Computed values

SrZn5 (P6/mmm); rev-vdW-DF2; D(E) averaged from about 0.2 eV below to about 0.2 eV above E_F 0.354 states/eV per atom
rock-salt scandium monoantimonide; MS2; D(E) averaged from about 0.2 eV below to about 0.2 eV above E_F 0.162 states/eV per atom; avg. Fermi velocity v_F 7.208 10⁵ m/s
CMoV (R3m); SevenNet-l3i5 (machine-learned potential); elastic stiffness constant C44 56.32 GPa; Poisson's ratio (Voigt–Reuss–Hill average) 0.371; longitudinal sound velocity v_l (polycrystalline) 6.457 km/s; aggregate shear-wave velocity V_S 2.924 km/s; Debye temperature Θ_D from the average sound velocity 429.7 K
Li2O2Pd (Immm), ε_[010] = -2.25%, uniaxial; MACE-MPA-0 (machine-learned potential); volume per atom 10.7 Å3/atom; vs measured: unstrained Li2O2Pd (Immm): volume = 10.41 Å³/atom (diffraction)
MoN2V (P-6m2); DFT (PBEsol); D(E) averaged from about 0.2 eV below to about 0.2 eV above E_F 0.516 states/eV per atom
NTiW (P3m1); DFT (PBEsol); density 11.41 g/cc; nearest-neighbor distance averaged over all atoms 2.073 Å; lattice parameter along the a axis 2.979 Å; c-axis lattice parameter 4.652 Å; mean distance between the nitrogen site and the 6 closest atoms 2.081 Å
HfPdSi (F-43m); DFT (PBEsol); total (electronic + ionic) dielectric constant 21.1
titanium (Fm-3m), under biaxial strain of -0.8% in the (111) plane; optB86b-vdW; volume per atom 16.7 Å3/atom; vs measured: unstrained Ti (P63/mmc): volume = 17.66 Å³/atom (diffraction)
ordered Mg0.25Zn0.75 (P6_3/mmc); DFT (PBEsol); bulk modulus 70 GPa
rhombohedral elemental antimony (R-3m), biaxially strained by +2% in the (0001) plane, cell otherwise fixed; DFT (PBEsol); free-carrier plasma energy in the c direction 1.976 eV; (ρλ)_c 99.23 10⁻¹⁶ Ω m²; energy relative to the unstrained structure 9.249 meV atom⁻¹; average in-plane normal stress (+ tensile, − compressive) 2.395 GPa
IrNbPtRu (P4mm); DFT-LDA; D(E) averaged from about 0.2 eV below to about 0.2 eV above E_F 0.733 states/eV per atom; avg. Fermi velocity v_F 4.071 10⁵ m/s
PtCuAl4 (I422); RPBE; D(E) averaged from about 0.2 eV below to about 0.2 eV above E_F 0.378 states/eV per atom
Al3BN2P2 (P-4m2), [001] axis strained by +2.4%, remaining dimensions unchanged; r2SCAN meta-GGA; nearest-neighbor distance averaged over all atoms 1.971 Å; minimum distance from N to its nearest neighbors 1.946 Å; distance from N to its farthest first-shell neighbor 1.962 Å
rock-salt potassium fluoride; DFT (PBEsol) (remark: doubtful); isotropically averaged linear thermal expansion coefficient (TEC) at 300 K 32.26 10⁻⁶/K; vs measured: linear thermal expansion coefficient = 31.4 10⁻⁶/K (cubic)
Cr3Si-type SiTa3; DFT (PBE); D(E) averaged from about 0.2 eV below to about 0.2 eV above E_F 1.074 states/eV per atom
Al2NbTi (I-4m2); DFT-LDA; D(E) averaged from about 0.2 eV below to about 0.2 eV above E_F 0.683 states/eV per atom; avg. Fermi velocity v_F 3.248 10⁵ m/s
HfNiSi (F-43m); DFT (PBEsol) (remark: doubtful); total (electronic + ionic) dielectric constant 24.2
BeCd2Se3 (I-4m2); DFT (PBEsol) (remark: without LO-TO splitting); highest Γ-point phonon frequency 471 cm^-1
FeSi-type AlPt, at a pressure of 1.5 GPa; DFT (PBEsol); electron-phonon coupling strength λ 0.160; electron mean free path at 300 K 18.23 nm
wurtzite boron monophosphide, under biaxial strain of -3.6% in the (11-20) plane; DFT (PBEsol); volume per atom 10.8 Å3/atom; vs measured: unstrained BP (F-43m): volume = 11.68 Å³/atom (diffraction)
BaCu2Se2 (I4/mmm); PW91; calculated E_gap 0.51 eV; vs measured: BaCu2Se2 (Pnma): band gap = 1.63 eV (diffuse reflectance)
LiRbSe (P4/nmm); DFT-LDA; volume per atom 24.3 Å3/atom
Rh2AlZn (P4/mmm); DFT (PBEsol); bulk modulus 209 GPa
rock-salt SrSe (Fm-3m); GW (G0W0@PBE); calculated minimum direct band gap 4.131 eV; vs measured: smallest direct gap = 4.47 eV (NaCl structure, 2 K, at X)